Calculations on tetragonal TaCsN2 [I-42d] with HSE06 yield a calculated least direct gap of 3.26 eV and a calculated band gap with spin-orbit coupling of 3.14 eV. In experiments on TaCsN2 (Fd-3m), the band gap is 2.2 eV (powder, diffuse reflectance).

Calculations on Y2Si3O9 [P63/mcm] with HSE06 yield a calculated band gap of 6.36 eV.

With PBE0, we obtain for calcium ferrite-type CaAl2O4 [Pnma] a net magnetic moment of 0.00 μB per atom.

With r2SCAN, we obtain for orthorhombic Ta2LuC3 [Immm] a volume of 11.9 Å³ per atom.

Calculations on MgNi2O4 [Imma] with r2SCAN+U yield a shear modulus of 93 GPa and a Young's modulus of 232 GPa.

With r2SCAN, we obtain for orthorhombic Ag3SbS3 [P212121] a volume of 23.7 Å³ per atom. Experimentally, Ag3SbS3 (R3c) has a volume of 21.94 Å³/atom (diffraction).

Calculations on trigonal AlSi4C4N [P3m1] with r2SCAN yield a formation energy of -0.54 eV per atom.

With r2SCAN, we obtain for orthorhombic Pd5Fe [Cmmm] a bulk modulus of 185 GPa.

With r2SCAN, we obtain for tetragonal Au4Y2K [I4/mmm] a volume of 24.5 Å³ per atom.

Calculations on the (131) orthorhombic AlGd3S6 surface [Cmc21] with r2SCAN yield a surface energy of 0.70 J/m².

Calculations on monoclinic Y2LiKGe2S6 [P21/m] with r2SCAN+rVV10 yield a calculated least direct gap of 1.58 eV.

With r2SCAN, we obtain for the (001) monoclinic Nb2Ta5Ge4C4 surface [P2/m] (remark: on (001), next to Ge) a barrier to splitting gaseous H2O in r2SCAN of 0.18 eV, a barrier to splitting adsorbed H2O in r2SCAN of 0.33 eV, a transition-state energy for splitting H2O in r2SCAN of 0.18 eV and an energy of H2O's fragments side by side in r2SCAN of -0.64 eV.